Simulation summary

According to diffusion Monte Carlo on cohesion (with LDA's fixed nodes), Be2NH (R-3m) has an atomisation energy per atom calculated with diffusion QMC of 4.24 eV/atom. According to r²SCAN+rVV10, AlGaTe₂ (Cm) has a calculated minimum vertical gap between the valence and conduction bands of 1.28 eV. According to PBE, O₂Si (P4̄m2) has a calculated minimum vertical gap between the valence and conduction bands of 5.57 eV. When O2Si (P42/mnm) is measured, the optical gap is 8.75 eV (single crystal, 290 K, optical absorption threshold). According to r2SCAN, F₆NaPdRb₂ (I4/mmm) (remark: the magnetic order is undecided) has a total magnetic moment per atom of 0.00 μB/atom. At the PBE level, IrLiSnZr (F4̄3m) shows a heat of formation of -0.77 eV/atom. According to r²SCAN+U, CaCl₆Mn (R3) has a ρ_calc of 2.37 g/cm^3 and a signed distance to the hull of all other phases (positive above) of 33 meV per atom. According to r²SCAN+rVV10, Cs₂NiSe₄ (C2/m) has a calculated band gap Eg of 0.09 eV. At the r²SCAN+U level, CoF₆FeLi (P312) shows a ρ_calc of 3.90 g/cm^3 and a signed distance to the hull of all other phases (positive above) of 36 meV per atom.